With GGA-PBEsol, we obtain for InAl₃P₄ (I4/mmm) a density of 3.865 g/cm³, a mean distance to the nearest neighbour of 2.530 Å, a lattice constant a of 5.157 Å, a lattice constant c of 10.33 Å and a mean distance from the P site to its 6 nearest neighbours of 2.581 Å.

With r2SCAN+D3(BJ), we obtain for ZrSe₃ (Cmcm) (pressurized to 4 GPa) a lattice constant a of 5.294 Å, a lattice constant b of 18.29 Å, a lattice constant c of 3.697 Å, a density of 6.090 g/cm³, a mean distance to the nearest neighbour of 2.537 Å and a shortest distance from Zr to its first shell of neighbours of 2.713 Å.

When SrLaGaO4 (tetragonal) is measured, the static permittivity is 22 (microwave frequencies). Calculations on SrLaGaO₄ (I4mm) with GGA-PBEsol yield a static permittivity of 30.9.

With r2SCAN+SOC, we obtain for B2 CdLa a density of states within about 0.2 eV of the Fermi level of 1.306 states/eV per atom and a mean Fermi velocity of 2.876 10⁵ m/s.

Calculations on PbSrSbBr (R3m) with rev-vdW-DF2 (remark: without LO-TO splitting) yield a top optical phonon of 136 cm-1.

Calculations on GaAl₂B₂As₅ (R3m) with PET-OMat-S (machine-learned potential) yield an elastic constant C44 of 44.35 GPa, a Poisson's ratio (Hill average) of 0.242, a Vickers hardness (empirical estimate) of 7.417 GPa, a longitudinal speed of sound in a polycrystal of 5.745 km/s, a transverse speed of sound in a polycrystal of 3.350 km/s and an elastic Debye temperature of 409.4 K.

With PET-OMAD-S (machine-learned potential), we obtain for Zr₃Te (I4̄) a volume of 22.2 Å³/atom.

Calculations on ZrRu₃N₄ (Cmmm) (pressurized to 6 GPa) with MACE-MPA-0 (machine-learned potential) yield a volume of 10.3 Å³/atom.

Calculations on Ti4AlN3 (P63/mmc) (+3.6% shear strain between [1-100] and [11-20]) with r²SCAN yield an energy relative to the unstrained cell of 6.968 meV/atom and a shear stress of 5.573 GPa.

With GGA-PBEsol, we obtain for Ga₄SbAs₃ (Cm) (+3% [001] uniaxial strain) a volume of 24.5 Å³/atom.

Calculations on Cu₂CdGeSe₂Te₂ (P1) with GGA-PBEsol yield a volume of 25.2 Å³/atom.

With HISS, we obtain for A15 Cr3Rh (Pm-3n) (+4.5% shear strain between [110] and [001]) a density of states within about 0.2 eV of the Fermi level of 0.667 states/eV per atom.

With PET-OMAD-S (machine-learned potential), we obtain for Sn₂SiGe₂ (Cm) (remark: without LO-TO splitting) a top optical phonon of 357 cm-1.

With optB86b-vdW, we obtain for ZnSnS (P2₁/m) (in the HgSnS lattice) a density of states within about 0.2 eV of the Fermi level of 0.239 states/eV per atom.

Calculations on LaIn₂BiSe₄ (P2/m) (+2.4% (010) biaxial strain) with GGA-PBEsol (remark: doubtful) yield a refractive index at 589 nm of 4.390 and an extinction coefficient at 589 nm of 2.206.

Calculations on Y4Pt3Ga (Pmm2) (+2% biaxial strain in the (001) plane, other dimensions held) with r²SCAN yield a mean distance to the nearest neighbour of 2.894 Å, a shortest distance from Ga to its first shell of neighbours of 2.775 Å and a longest distance from Ga to its first shell of neighbours of 3.144 Å.

Calculations on AsTe (Fm3̄m) (+1% [001] uniaxial strain) with r2SCAN+D3(BJ) yield a density of states within about 0.2 eV of the Fermi level of 0.472 states/eV per atom, a mean Fermi velocity of 15.95 10⁵ m/s, an energy relative to the unstrained cell of 0.964 meV/atom and a uniaxial stress, positive in tension of 1.356 GPa.

Calculations on InGeTe3 (R-3) with rev-vdW-DF2 (remark: doubtful: the gap is so narrow that the bands may be inverted) yield a hole mass (harmonic mean over directions) of 0.343 m_e.

With HSE, we obtain for K₂NaGeOF₅ (I4mm) (+1.5% (110) biaxial strain) a lattice constant a of 5.845 Å, a lattice constant c of 8.559 Å, a density of 3.236 g/cm³, a mean distance to the nearest neighbour of 2.085 Å, a shortest distance from K to its first shell of neighbours of 2.914 Å and a longest distance from K to its first shell of neighbours of 3.050 Å.

With HSE, we obtain for Hf₂CTe (P6₃/mmc) (remark: doubtful: it includes the strain energy of another functional's geometry) an energy of formation of -1.00 eV/atom.

Calculations on AlAgF6 (R-3) (-3% uniaxial strain along [0001]) with AM05 yield a volume of 11.9 Å³/atom.

As measured, C2H8ClN5O (P-1) at ambient pressure has a volume of 9.67 Å³/atom (120 K, diffraction). Calculations on C₂H₈ClN₅O (P1̄) (pressurized to 2 GPa) with r2SCAN+rVV10 yield a volume of 8.4 Å³/atom.

Calculations on Lu₆O₆SeS₂ (P3̄1m) with HSE yield a calculated band gap of 3.80 eV.

With r²SCAN, we obtain for MgCd₂Zn₃S₆ (P3m1) (+1% (112̄0) biaxial strain) a volume of 22.2 Å³/atom.